Computed values

Task: estimate the PBEsol result for cubic CuGaC$_4$N$_4$ (P$\bar{4}$3m).
Answer: V/N 19 Å3/atom

Task: estimate the r²SCAN result for orthorhombic ordered In$_{0.25}$Al$_{0.75}$N (Pmm2).
Answer: mass density 4.528 g/cm^3, average nearest-neighbor distance ⟨d$_{NN}$⟩ 1.921 Å, length of lattice vector a 3.183 Å, b lattice parameter 6.429 Å, unit cell dimension c 4.512 Å and average distance from the N site to its 4 nearest neighbors 1.963 Å

Q: What does PBEsol give for tetragonal Pt$_3$Cu (I4/mmm)?
A: The formation energy is -0.1 eV per atom.

Q: What does r²SCAN give for monoclinic Hf$_2$SnPbO$_8$ (C2)?
A: The mass density is 9.626 g/cm^3, the average nearest-neighbor distance ⟨d$_{NN}$⟩ is 2.055 Å, the length of lattice vector a is 7.039 Å, the b lattice parameter is 10.62 Å, the unit cell dimension c is 5.123 Å and the conventional-cell β is 133.1 °.

Q: What does r²SCAN give for orthorhombic ScGaAlN$_3$ (Imm2)?
A: The formation energy is -1.2 eV per atom.

Task: estimate the PBEsol+D3(BJ) result for tetragonal MgBeGe$_2$P$_4$ (I$\bar{4}$).
Answer: direction-averaged hole mass m$_h$ (harmonic mean) 0.283 m_e

Task: estimate the HSE06 result for trigonal HfVW (P3m1) (remark: doubtful: it includes the strain energy of another functional's geometry).
Answer: formation energy 0.2 eV per atom

Q: What does PET-OMAD-S (machine-learned potential) give for tetragonal TiCuAl$_6$ (P4/mmm)?
A: The lowest optical-branch frequency at the BZ center (negative for an imaginary mode) is -92.91 1/cm.

Q: What does PBEsol give for cubic Eu$_2$FeH$_6$ (Fm$\bar{3}$m) (-0.5% biaxial strain in the (001) plane)?
A: The net spin moment is 1.6 μB/atom.

Q: What does PBEsol give for trigonal CdMgSSe (P3m1) (remark: without LO-TO splitting)?
A: The ω$_{max}$(Γ) is 372 1/cm.

Task: estimate the r²SCAN result for tetragonal W$_5$Cu (P4/mmm).
Answer: phonon-limited basal-plane resistivity at 300 K 29.34 micro-ohm cm, ρ$_{ph}$(300 K) along c 22.79 micro-ohm cm, electron-phonon coupling strength λ 0.459 and electronic MFP λ$_e$ (T = 300 K) 6.611 nm

Q: What does SevenNet-0 (machine-learned potential) give for rhombohedral Y$_2$ZnGeO$_6$ (R$\bar{3}$)?
A: The second-order elastic constant C$_{44}$ is 42.36 GPa, the polycrystalline Poisson's ratio ν (Hill average) is 0.332, the polycrystalline longitudinal elastic wave velocity v$_l$ is 5.940 km/s, the transverse acoustic velocity v$_T$ in polycrystalline form is 2.977 km/s and the elastic-constant Debye temperature T$_D$ is 438.0 K.

Task: estimate the PET-OMat-S (machine-learned potential) result for Pt2CoIn (P4/mmm).
Answer: bulk modulus 162 GPa

Q: What does r²SCAN give for tetragonal Li$_2$CaOTe (P4/mmm)?
A: The calculated band gap is 2.4 eV.

Q: What does r²SCAN give for monoclinic AgPbBr$_3$ (Pm) (+1.2% biaxial strain in the (001) plane)?
A: The calculated minimum direct energy gap is 2.642 eV.

Q: What does HSE06 give for cubic BaSrCuAg (F$\bar{4}$3m)?
A: The second-order elastic constant C$_{44}$ is 12.32 GPa, the polycrystalline Poisson's ratio ν (Hill average) is 0.269, the polycrystalline longitudinal elastic wave velocity v$_l$ is 2.813 km/s, the transverse acoustic velocity v$_T$ in polycrystalline form is 1.581 km/s and the elastic-constant Debye temperature T$_D$ is 165.6 K.

Q: What does PBEsol give for cubic CuIn$_4$ (Pm$\bar{3}$m) (remark: doubtful)?
A: The D(E) averaged from about 0.2 eV below to about 0.2 eV above E$_F$ is 0.380 states/eV per atom.

Q: What does r²SCAN give for monoclinic LaAlSe$_2$ (P2$_1$) (on the lattice of LaGaSe2) (remark: without LO-TO splitting)?
A: The ω$_{max}$(Γ) is 315 1/cm.

Task: estimate the r²SCAN+SOC result for tetragonal ZrTi$_2$Al$_2$ (P4/mbm).
Answer: formation energy -0.4 eV per atom

Task: estimate the r²SCAN+SOC result for A15 Nb$_3$Ir (-0.5% biaxial strain in the (001) plane).
Answer: V/N 17 Å3/atom
Experiment gives unstrained Nb3Ir (Pm-3n) a volume of 16.89 Å³/atom (diffraction).

Task: estimate the optB88-vdW result for monoclinic K$_2$CaPbO$_4$ (P2/m).
Answer: V/N 16 Å3/atom

Q: What does r²SCAN give for tetragonal Cu$_2$AlBSe$_4$ (I$\bar{4}$)?
A: The V/N is 19 Å3/atom.

Q: What does LDA give for orthorhombic AgNCO (Cmcm) (-0.8% biaxial strain in the (010) plane) (remark: doubtful: it relaxed to a cell whose proportions differ from the given one's by over 8%)?
A: The calculated band gap is 1.9 eV.
Measurements on unstrained AgNCO (Cmcm) find an optical gap of 4.0 eV (optical).

Q: What does PBEsol give for monoclinic Cu$_4$SnGeS$_6$ (Cm) (+3% biaxial strain in the (100) plane, other dimensions held)?
A: The strain energy per atom is 19.05 meV per atom and the mean biaxial stress (tension positive) is 5.063 GPa.